{"formula": "C₄MoTa₄", "sg": "P3m1, no. 156", "xc": "r2SCAN", "shear modulus [GPa]": 172, "Young's modulus [GPa]": 436}
{"formula": "AgGe₂Te₃", "sg": "P1̄, no. 2", "xc": "r²SCAN+rVV10", "magnetic moment [μB per atom]": 0.00}
{"formula": "Al₃Ca₂Si", "sg": "R3̄m, no. 166", "xc": "r2SCAN", "magnetic moment [μB per atom]": 0.00}
{"formula": "Be₇Cd₈Ge₁₆P₃₂Sn", "sg": "I4̄, no. 82", "case": "(211) surface", "xc": "r2SCAN", "surface energy [J/m²]": 0.64}
{"formula": "Hg₇PbS₃₂Zn₂₄", "sg": "Cm, no. 8", "xc": "r²SCANh", "volume [Å³ per atom]": 21.2}
{"formula": "CaGa₂O₄", "sg": "Pna2₁, no. 33", "measured": "volume 12.69 Å³/atom (diffraction)", "xc": "HSE06", "volume [Å³ per atom]": 13.2}
{"formula": "B₂NiSc", "sg": "Pnma, no. 62", "case": "(210) surface, no spin", "xc": "r2SCAN", "surface energy [J/m²]": 2.21}
{"formula": "MgMnO₆Si₂", "sg": "C2/c, no. 15", "case": "(010) surface", "xc": "r²SCAN+U", "surface energy [J/m²]": 1.08}
{"formula": "O₈Ti₃Zn₂", "sg": "P6₃mc, no. 186", "xc": "HSE06", "volume [Å³ per atom]": 10.9}
{"formula": "As₇In₈Sb", "sg": "F4̄3m, no. 216", "xc": "the study of doping limits (r²SCAN, against HSE06's band edges)", "n-type doping limit below the conduction-band bottom [eV]": -1.35, "p-type doping limit above the valence-band top [eV]": -0.48, "lower doping limit [eV]": -1.35}
{"formula": "AlGa₂InO₆", "sg": "C2/c, no. 15", "case": "lithium at an interstitial site (Liᵢ)", "xc": "the study of a defect (r²SCAN, against HSE06's band edges)", "defect's formation energy in mid-gap, under the growth that favours it [eV]": 0.32, "interstitial's formation energy in mid-gap, from its element [eV]": -2.16}
{"formula": "NaFeAs2O7", "sg": "P21/c", "xc": "r²SCAN+U", "shear modulus [GPa]": 38, "Young's modulus [GPa]": 97}
{"formula": "In₃₁NiS₃₂", "sg": "Cm, no. 8", "xc": "r2SCAN", "density [g/cm³]": 4.94, "energy above competing phases [meV/atom]": 36, "cohesive energy [eV/atom]": 3.38}
{"formula": "AgCdInSe3", "sg": "I-42d", "xc": "r²SCAN+rVV10", "density [g/cm³]": 5.68, "energy above competing phases [meV/atom]": 3, "cohesive energy [eV/atom]": 3.11}
{"formula": "Mg3ZnS4", "sg": "I-42m", "xc": "r2SCAN", "electrons' distance to the next band at their edge [eV]": 0.39, "holes' least distance to the next band, among the states near their edge [eV]": 0.00, "hole mass in the lightest direction [mₑ]": 1.37, "hole mass in the heaviest direction [mₑ]": 1.39, "distance from the holes' edge to the other spin's [eV]": 0.00, "holes' distance to the next band at their edge [eV]": 0.00}
{"formula": "Ag₆MgZn₆", "sg": "Immm, no. 71", "case": "(001) surface", "xc": "r2SCAN", "surface energy [J/m²]": 0.96}
{"formula": "pyrite-type Se₂Zn", "xc": "r²SCAN+rVV10", "calculated band gap [eV]": 1.12}
{"formula": "CuPt", "sg": "P4/mmm, no. 123", "case": "neutral platinum vacancy (V_Pt)", "xc": "r²SCAN with the RPA's correction", "energy of a vacancy of Pt with the RPA's correction [eV]": 1.52}
{"formula": "Ag₂CaZn₃", "sg": "P6/mmm, no. 191", "xc": "PBEsol", "density [g/cm³]": 6.96, "energy above competing phases [meV/atom]": -6, "states at Fermi level [per eV per atom]": 0.42}
{"formula": "GeTe₄Zn₂", "sg": "I4̄2m, no. 121", "xc": "HSE06+D3", "magnetic moment [μB per atom]": 0.00}
{"formula": "HfSnY", "sg": "P4/nmm, no. 129", "xc": "PBEsol", "magnetic moment [μB per atom]": 0.00}
{"formula": "Co₈Ga₃Mn₄Si", "sg": "Pm3̄m, no. 221", "xc": "r2SCAN", "bulk modulus [GPa]": 206}
{"formula": "BiSiTe3", "sg": "P-31m", "xc": "r²SCAN+rVV10", "density [g/cm³]": 6.12, "energy above competing phases [meV/atom]": -38, "cohesive energy [eV/atom]": 3.19}
{"formula": "CaPtZn", "sg": "Imma", "xc": "r²SCAN+rVV10", "formation energy [eV per atom]": -0.78}
{"formula": "Hf₂N₃Zr₂", "sg": "C2/m, no. 12", "xc": "r2SCAN", "formation energy [eV per atom]": -1.68}
{"formula": "La2WN3", "sg": "C2/m", "xc": "r2SCAN", "shear modulus [GPa]": 89, "Young's modulus [GPa]": 227}
{"formula": "Al₄Co₃", "sg": "R3̄m, no. 166", "case": "(0001) surface", "xc": "RPBE", "remark": "on (0001), next to Al and Co", "barrier to splitting adsorbed N2 in RPBE [eV]": 1.59, "barrier to splitting gaseous N2 in RPBE [eV]": 1.21, "energy of N2's fragments side by side in RPBE [eV]": 0.42, "transition-state energy for splitting N2 in RPBE [eV]": 1.208}
{"formula": "NiSnTm", "sg": "Pnma, no. 62", "xc": "r²SCAN+rVV10", "bulk modulus [GPa]": 107}
{"formula": "InO₄V-V", "xc": "HSE06", "calculated least direct gap [eV]": 3.04, "calculated band gap with spin-orbit coupling [eV]": 3.04}
{"formula": "Hf3Tc2Au", "sg": "P4/mmm", "xc": "r2SCAN", "volume [Å³ per atom]": 18.0}
{"formula": "Li5AlSi2O8", "sg": "P21", "xc": "r2SCAN", "magnetic moment [μB per atom]": 0.00}
{"formula": "double perovskite Ba₂CaO₆Te", "xc": "an estimate of Ce³⁺'s light (r²SCAN+U ΔSCF and a learned potential's force constants)", "estimated Stokes shift of Ce³⁺ [eV]": 0.27, "estimated width of each of Ce³⁺'s two emission bands at 300 K [meV]": 241}